Computed values

Within DFT-PBEsol, ordered Sc0.5In0.5N (space group P-4m2) is found to have an average volume per atom of 15 Å3/atom.
Within HSE06@PBE, SrAs2O6 (space group P-31m) is found to have a calculated min. direct gap of 5.603 eV.
Within WC, KYS2 (space group R-3m) is found to have an average volume per atom of 25 Å3/atom. Experiment gives it a volume of 25.54 Å³/atom (293 K, diffraction).
full-Heusler LuPd2Sn was studied in DFT-PBEsol, where its DOS near EF (about ±0.2 eV) equals 0.438 states/eV per atom, its mean Fermi velocity ⟨vF⟩ equals 5.716 10⁵ m/s, its isotropic shear modulus μ (Hill approximation) equals 31.91 GPa, its VRH-averaged elastic modulus E equals 88.65 GPa, its C11 equals 155.6 GPa and its C12 equals 121.8 GPa.
AlB2-type vanadium diboride was studied in DFT-r2SCAN, where its room-temperature resistivity equals 8 uOhm cm. Experimentally, it has a resistivity of 23 μΩ cm (AlB2 type).
Within PET-MAD-S 1.6 (machine-learned potential), spinel dimagnesium silicate is found to have an average volume per atom of 9 Å3/atom. Experiment gives it a volume of 9.36 Å³/atom (diffraction).
CsCl-type caesium bromide (space group Pm-3m) was studied in DFT-PBEsol, where its average volume per atom equals 38 Å3/atom.
Within DFT-r2SCAN, ZrOs (space group Pm-3m) (remark: without LO-TO splitting) is found to have a maximum zone-center phonon frequency (no LO-TO splitting) of 184 cm^-1.
Within EAM (force field), titanium (Ti) (space group Fm-3m) is found to have an average volume per atom of 18 Å3/atom. In the lab, Ti (P63/mmc) shows a volume of 17.64 Å³/atom (diffraction).
AgCuAl (space group P3m1) was studied in DFT-PBEsol, where its mean ρ0 × λ over crystal directions equals 9.066 10⁻¹⁶ Ω m², its in-plane ρ0 × λ (⊥ c) equals 9.041 10⁻¹⁶ Ω m², its ρ × λ parallel to the c axis equals 9.115 10⁻¹⁶ Ω m², its νH equals 0.354, its longitudinal sound speed in the polycrystalline material equals 4.784 km/s and its transverse elastic wave velocity in the polycrystal equals 2.273 km/s.
CrB-type niobium monoboride was studied in DFT-PBEsol, where its average volume per atom equals 11 Å3/atom. Experiment gives it a volume of 11.39 Å³/atom (diffraction).
antifluorite diberyllium carbide (-0.8% equibiaxial strain in (001)) was studied in HSE06@PBE, where its calculated band gap equals 1.9 eV.
Within DFT-r2SCAN, CsCl-type LuAu is found to have a DOS near EF (about ±0.2 eV) of 0.462 states/eV per atom, a mean Fermi velocity ⟨vF⟩ of 7.753 10⁵ m/s, an isotropic shear modulus μ (Hill approximation) of 42.90 GPa, a VRH-averaged elastic modulus E of 113.4 GPa, a C11 of 157.0 GPa and a C12 of 80.50 GPa.
Within DFT-PBEsol, zircon-type LuVO4 (space group I41/amd) (at 3 GPa) is found to have a unit-cell edge length a of 6.966 Å, a unit-cell parameter c of 6.158 Å, a density of 6.444 g/cm3, an average nearest-neighbor distance ⟨dNN⟩ of 1.790 Å, a distance from vanadium to the closest atom in its first coordination shell of 1.704 Å and a longest V bond length in the first coordination shell of 1.704 Å. Experimentally, LuVO4 (zircon type, I41/amd) at ambient pressure has a density of 6.23 g/cm³. Experimentally, LuVO4 (zircon, I41/amd) at ambient pressure has a = 7.026, c = 6.231 Å.
Nb2CN (space group P3m1) was studied in DFT-r2SCAN, where its E_form equals -0.5 eV per atom.
antifluorite sodium monoxide was studied in DFT-PBEsol, where its isotropic shear modulus μ (Hill approximation) equals 32.19 GPa, its VRH-averaged elastic modulus E equals 79.12 GPa, its C11 equals 107.4 GPa, its C12 equals 19.24 GPa, its C44 equals 26.03 GPa and its νH equals 0.229.